Computed values

[PBEsol+DMFT] RuIr3 in Pm-3m: highest long-lived on-site d-electron moment in the paramagnetic (PM) phase = 0.149 Bohr magnetons, largest instantaneous d-electron local moment = 1.565 Bohr magnetons, quasi-particle mass in units of the bare band mass = 1.063
[DFT (r2SCAN)] BaMgAu in P-62m: V/N = 29.6 Å^3/atom
[HSE06+D3] NbS2H in R3m, sheet, number of layers: 1: cleavage energy = 0.33 J/m²
[PET-OMat-S (machine-learned potential)] La3YBi2Sb2 in Cmmm: shear modulus (VRH average) = 24.67 GPa, Hill-averaged Young's modulus = 63.53 GPa, highest phonon frequency at q = 0 for the cell used in the calculation = 143.9 1/cm, alloy formation enthalpy from the Cmmm parent compounds La3YSb4 and La3YBi4 = 6.421 meV per atom, Voigt-Reuss-Hill Poisson ratio ν_VRH = 0.288, polycrystalline longitudinal sound velocity = 3.445 km/s
[TM] Ag14GaGe in Amm2: D(E) averaged from about 0.4 eV below to about 0.4 eV above EF = 0.293 states/eV per atom
[DFT (r2SCAN)] ScGaN2 in P3m1, Si substituting for Ga, 1 in 9 (remark: doubtful): total magnetization of the cell = 0.034 Bohr magnetons, largest on-site spin moment = 0.001 Bohr magnetons
[vdW-DF-cx] TaS2 in R-3m: D(E) averaged from about 0.4 eV below to about 0.4 eV above EF = 0.474 states/eV per atom
[DFT (PBEsol)] Sc3ZnAl3Ge2 in P31m, Sn dopant on a Ge site, 1-in-6 replacement: D(E) averaged from about 0.4 eV below to about 0.4 eV above EF = 0.473 states/eV per atom
[HISS] Ba2PrSbO6 in R-3: largest on-site spin moment = 1.886 Bohr magnetons
[rev-vdW-DF2] Hf2ZrSe4Te2 in Cm, sheet, 2 monolayers: D(E) averaged from about 0.2 eV below to about 0.2 eV above EF = 0.185 states/eV per atom
[DFT (PBEsol)] ordered Ge0.5Si0.5O2 in P-42_1m, neutral Ge antisite on the Si site, 24-atom supercell, referenced to the pure elements: E_form = 3.01 eV
[r2SCAN+D3(BJ)-ATM] Ti2MoC2Si in P-6m2, P substituting for C (next to 3 Mo and 3 Ti), 1 in 16: D(E) averaged from about 0.4 eV below to about 0.4 eV above EF = 0.368 states/eV per atom
[DFT (r2SCAN)] Ca6Cu6AsP3Sb2 in P-6: D_calc = 4.987 g/cc, mean nearest-neighbour (NN) spacing = 2.692 Å, lattice constant a = 6.845 Å, cell parameter along the c axis = 8.479 Å, average bond length from As to its 9 closest atoms = 2.850 Å, average bond length from P to its 9 closest atoms = 2.793 Å
[DFT (r2SCAN)] LaMnGe in P4/nmm: D(E) averaged from about 0.4 eV below to about 0.4 eV above EF = 0.592 states/eV per atom, spin polarization around the Fermi energy = -45.96 %, largest on-site spin moment = 4.042 Bohr magnetons [measured: ordered moment 3.58 μB (for Mn, 2 K, neutron powder diffraction)]
[DFT (r2SCAN)] Cd6SSe3Te2 in Pm, neutral Cd-site vacancy (site 5 of 6), 24-atom host supercell: mean radial displacement of the defect's first coordination shell (positive outward) = -0.132 Å, displacement d_max of the most displaced host atom = 0.191 Å
[DFT (PBEsol)] MgFe4Rh5 in P4/mmm, (110) surface, 6.3 Å film: mean nearest-neighbour (NN) spacing = 2.517 Å, slab thickness between the outermost nuclei = 4.675 Å, shortest interatomic contact = 2.422 Å
[PET-OMat-S (machine-learned potential)] BaLaAs in Fmmm: shear modulus (VRH average) = 15.50 GPa, Hill-averaged Young's modulus = 39.85 GPa, Voigt-Reuss-Hill Poisson ratio ν_VRH = 0.285, polycrystalline longitudinal sound velocity = 3.009 km/s, vt (polycrystal) = 1.650 km/s, elastic-constant Debye temperature TD = 168.8 K
[hybrid DFT (HSE06)] Ir5Rh4(001) slab in I4/mmm, film thickness 5.7 Å: workfunction = 5.19 eV
[HISS] HfPdNiAl(11-20) slab in P-6m2, film thickness 6.2 Å: D(E) averaged from about 0.2 eV below to about 0.2 eV above EF = 0.538 states/eV per atom
[DFT (PBEsol)] ordered Ba0.5Sr0.5MgBi2(100) slab in I4mm, film thickness 4.6 Å: theoretical minimum direct energy gap = 0.255 eV
[HISS] Au2Ga2Sb in P63/mmc, neutral Sb vacancy, 30-atom cell: D(E) averaged from about 0.4 eV below to about 0.4 eV above EF = 0.298 states/eV per atom
[r2SCAN+SOC] Ti3Te in P1, Cl substituting for Te, 1 in 8 (remark: doubtful: it includes the strain energy of another functional's geometry): substitution energy = 0.72 eV
[PET-MAD-S 1.6 (machine-learned potential)] Sr3Zn2Sn2 in C2/m, Y dopant on a Sr site (12-fold site), 1-in-15 replacement: substitution energy = 0.11 eV
[DFT (r2SCAN)] ordered In0.5Al0.5P0.5As0.5 in R3m, neutral Al antisite on the P site (next to 1 Al and 3 In), 32-atom host supercell: theoretical HOMO-LUMO gap = 0.000 eV